Simulation summary

Compound	Symmetry	System	Method	Theoretical bandgap energy [eV]	experiment
1T-PtSe2	P-3m1	sheet, 2 layers	PBEsol	0.18	PtSe2 (1T, P-3m1): optical gap = 0.83 eV (few layers, 2 layers, 4.5 K, spectroscopic ellipsometry)